When tetragonal S4ScY4 [I4/m, tetragonal] is calculated with GGA-PBEsol, the compression modulus is 89 GPa.
We ran r2SCAN+SOC on As substituting for Se (next to 1 Ta and 2 W) in a sheet of TaWS2Se2 (1 in 12) and found that its DOS near EF (about ±0.4 eV) is 0.409 states/eV per atom.
We ran HSEsol on cubic RuTiV2 [F-43m, cubic] and found that its DOS near EF (about ±0.4 eV) is 0.934 states/eV per atom.
When La replacing Ca in cubic Ca6IrSr2 [Fm-3m, cubic] (1 out of 24) is calculated with GGA-PBEsol, the DOS near EF (about ±0.4 eV) is 0.913 states/eV per atom.
When Cd replacing Al (3-fold site) in π-phase Al9FeMg3Si5 (1 out of 18) is calculated with HSE, the DOS near EF (about ±0.4 eV) is 0.162 states/eV per atom.
When a neutral Ag monovacancy (site 2 of 2) in rhombohedral Ag2BiCl6Tl [R3, rhombohedral] (30 atoms per supercell) is calculated with mBEEF (remark: doubtful), the net spin magnetisation per cell is 1.001 μ_B.
We ran r²SCAN on a neutral O self-interstitial in cubic BaIn2O4 [Fd-3m, cubic] (28-atom supercell, elemental reference states) and found that its formation energy is 0.4 eV.
We ran r²SCAN on a neutral Al-on-Ti antisite defect in rhombohedral AlCTi2 [R-3m, rhombohedral] (28 atoms per supercell) and found that its average outward displacement of the defect's nearest neighbors is 0.024 Å and its largest displacement of a host atom is 0.024 Å.
We ran PET-OMat-S (machine-learned potential) on a neutral B monovacancy in hexagonal B4FeTa [P6/mmm, hexagonal] (24-atom supercell, elemental reference states) and found that its formation energy is 0.1 eV.
We ran r²SCAN on the (11-20) surface of HgGa4P4Se [R3m] (5.8 Å film) and found that its electron affinity χ is 4.8 eV.
We ran HSE on a (100)-oriented surface of tetragonal BaFeP2Rh [I-4m2, tetragonal] (film thickness 5.8 Å) (remark: doubtful: it includes the strain energy of another functional's geometry) and found that its γ_surf is 0.7 J/m2.
We ran DFT-LDA on Cd replacing Zn in cubic BaP3Zn3 [Pm-3n, cubic] (1 out of 12) (remark: doubtful: it includes the strain energy of another functional's geometry) and found that its substitutional energy is 0.6 eV.
When Mg replacing Sn (4-fold site) in tetragonal Ba2BiPd4Sn3 [P-4m2, tetragonal] (1 out of 9) is calculated with GGA-PBEsol, the DOS near EF (about ±0.4 eV) is 0.536 states/eV per atom.
We ran HSE on the (11-20) surface of BaZnSn [P63/mmc] (4.6 Å film) and found that its calculated band-gap energy is 0.8 eV.
We ran SevenNet-l3i5 (machine-learned potential) on Ga4N3P [Pm] and found that its V/N is 14 A^3/atom.
We ran GGA-PBEsol on a neutral C monovacancy (next to 1 Ge and 3 Sn) in trigonal C2Ge3Sn [P3m1, trigonal] (24-atom supercell, elemental reference states) and found that its formation energy is -1.1 eV.
When Ge replacing S in famatinite Cu3S4Sb (1 out of 16) is calculated with HSE, the DOS near EF (about ±0.4 eV) is 0.117 states/eV per atom.
We ran r²SCAN on a (101)-oriented surface of tetragonal Nb2O6Ta [P4_2/mnm, tetragonal] (film thickness 8.6 Å) and found that its mean nearest-neighbor separation is 1.940 Å, its extent of the slab's atomic coordinates along the surface normal is 7.949 Å and its shortest interatomic distance d_min is 1.867 Å.
We ran DD-r2SCANH on Ir replacing Sr in antiferrodistortive STO (1 out of 8) and found that its calculated width of the largest electronic gap close to EF is 2.880 eV, its calculated E_gap (HOMO-LUMO) is 2.880 eV, its net spin magnetisation per cell is 3 μ_B and its maximum local spin moment is 2.245 μ_B. Experimentally, undoped SrTiO3 (perovskite, I4/mcm) has a band gap of 3.26 eV (single crystal, 3 K, optical absorption).
When Zn2SnSiO6 [C2] is calculated with SCAN0, the calculated width of the largest electronic gap close to EF is 4.822 eV and the calculated E_gap (HOMO-LUMO) is 4.822 eV.
We ran r²SCAN on a (110)-oriented surface of tetragonal Al4NiRh5 [P4/mmm, tetragonal] (film thickness 6.3 Å) and found that its DOS near EF (about ±0.2 eV) is 0.520 states/eV per atom, its spin polarization around the Fermi energy is -15.40 % and its maximum local spin moment is 1.146 μ_B.
We ran v2-sregTM on rock-salt zirconium mononitride [Fm-3m, cubic] and found that its DOS near EF (about ±0.4 eV) is 0.319 states/eV per atom.
When a (001)-oriented surface of orthorhombic IrSiTa [Pnma, orthorhombic] (film thickness 7.3 Å) is calculated with r²SCAN, the work function φ is 4.7 eV.
We ran HSEsol on B20 nickel monosilicide and found that its DOS near EF (about ±0.4 eV) is 0.242 states/eV per atom.